Na2SrSn4 (C2/c) / DFT-r2SCAN / volume: 30.4 Å³ per atom; vs lab value: volume = 30.15 Å³/atom (293 K, diffraction)
Ni2La2Li3 (Cmmm, no. 65) / DFT-r2SCAN / volume: 23.5 Å³ per atom
AgCaPO4 (Cmcm, no. 63) / DFT-r2SCAN / volume: 12.8 Å³ per atom
γ''-Ni3Nb (I4/mmm, no. 139) / DFT-r2SCAN / volume: 12.1 Å³ per atom; vs lab value: volume = 12.14 Å³/atom (diffraction)
CaCu3Zn2 (P6/mmm) / DFT-r2SCAN / volume: 15.6 Å³ per atom
ScCa3Si8 (P-4m2, no. 115) / DFT-r2SCAN / volume: 19.8 Å³ per atom
In2Cu2Se3S (C2, no. 5) / r2SCAN+rVV10 / volume: 23.3 Å³ per atom
GdTe2 (gadolinium ditelluride) (Immm, no. 71) / DFT-r2SCAN / volume: 31.6 Å³ per atom
ordered In0.75Al0.25Sb (P-43m, no. 215) / r2SCAN+rVV10 / volume: 33.2 Å³ per atom
normandite (TiMnCaNaSi2O8F) / r2SCAN+U / volume: 11.7 Å³ per atom
Ta2S (Pbcm, no. 57) / DFT-r2SCAN / volume: 17.6 Å³ per atom; vs lab value: volume = 17.35 Å³/atom (diffraction)
Tb2O2Se (P-3m1) / DFT-r2SCAN / volume: 17.5 Å³ per atom
BiLi (Fm-3m, no. 225) / r2SCAN+rVV10 / volume: 23.4 Å³ per atom
LaAu3In4 (P4/mmm) / DFT-PBEsol / volume: 23.3 Å³ per atom
CuK2Sb (Cmcm, no. 63) / DFT-r2SCAN / volume: 32.5 Å³ per atom
LaSbS3 (P2_1/c, no. 14) / HSE06+D3 / volume: 23.9 Å³ per atom
Ga2RhLa (Cmmm, no. 65) / DFT-r2SCAN / volume: 20.8 Å³ per atom
Ba2OTe (P4/nmm, no. 129) / HSE06+D3 / volume: 30.4 Å³ per atom; vs lab value: volume = 31.49 Å³/atom (200 K, diffraction)
InCu2BSe4 (I-4, no. 82) / DFT-r2SCAN / volume: 20.6 Å³ per atom
ZnEr2Ge3 (Pnma, no. 62) / DFT-r2SCAN / volume: 20.3 Å³ per atom
AuBe5-type Cu5Zr / DFT-r2SCAN / volume: 13.2 Å³ per atom
AuPd3Ca2 (R-3m, no. 166) / DFT-r2SCAN / volume: 19.4 Å³ per atom
Sn4Co (P4/nbm, no. 125) / r2SCAN+rVV10 / volume: 21.9 Å³ per atom
Ga4CdSb4Se (Imm2, no. 44) / rev-vdW-DF2 / volume: 29.4 Å³ per atom